Calculated properties

Al₃Sc₂BN₆ in R3, +2% biaxial strain in the (0001) plane / LC-ωPBE / computed minimum direct band gap: 9.859 eV
Zn₃Pb₃Se₅Te in P3m1 / hybrid DFT (HSE06) / computed minimum direct band gap: 1.690 eV
CaLi₂PH in Cmcm, on the lattice of Li2SrPH / GW (G0W0@HSE06) / computed minimum direct band gap: 2.679 eV
Mg2PAs3 in Cmc21 / hybrid DFT (HSE06) / computed minimum direct band gap: 1.543 eV / hole eff. mass (directional harmonic avg.): 0.248 m0
GaBN2 in P-6m2, at 2 GPa / HSE06+D3 / computed minimum direct band gap: 3.107 eV
δ-potassium hexafluoroaluminate, -1% biaxial strain in the (001) plane / GW (G0W0@r2SCAN) / computed minimum direct band gap: 10.66 eV
C₃₀H₁₂O₄ in P1̄, at 4 GPa / DSH / computed minimum direct band gap: 2.227 eV; vs lab value: C30H12O4 (P-1): optical gap 2.2 eV (film, UV-vis absorption onset)
Cd4MgHgSe4Te2 in Pmm2, at 6 GPa / r2SCAN0+SOC / computed minimum direct band gap: 2.109 eV
Bi₂Na₂O₂SSe in P4mm / evGW0@r2SCAN / computed minimum direct band gap: 2.471 eV
Bi₃SbS₂Te₄ in R3m, -3.6% biaxial strain in the (0001) plane / TPSSh / computed minimum direct band gap: 1.319 eV
RbBrCl2 in R-3m, -1% biaxial strain in the (0001) plane / RS-DDH / computed minimum direct band gap: 5.280 eV
ordered Cd₀.₂₅Zn₀.₇₅O in R3̄m, -1% biaxial strain in the (0001) plane / PBEsol+D3 / computed minimum direct band gap: 0.404 eV; vs lab value: Cd0.25Zn0.75O (alloy, P63mc): band gap 2.46 eV (film, near-band-edge luminescence)
NiRbCsH₄ in I4̄m2 / DFT (LDA) / computed minimum direct band gap: 1.244 eV
N in P-1 / HSE06+D3(BJ) / computed minimum direct band gap: 9.217 eV / hole eff. mass (directional harmonic avg.): 4.895 m0; vs lab value: N2 (Pa-3): optical gap 8.5 eV (film, 6 K, VUV absorption)
sulfur dioxide in Aea2 / evGW@r2SCAN / computed minimum direct band gap: 8.866 eV
Be2CuGaTe4 in I-42m / hybrid DFT (HSE06) / computed minimum direct band gap: 2.389 eV / GH: 33.93 GPa / VRH Young's modulus: 84.59 GPa / c11: 86.46 GPa / c12: 39.71 GPa / c13: 39.93 GPa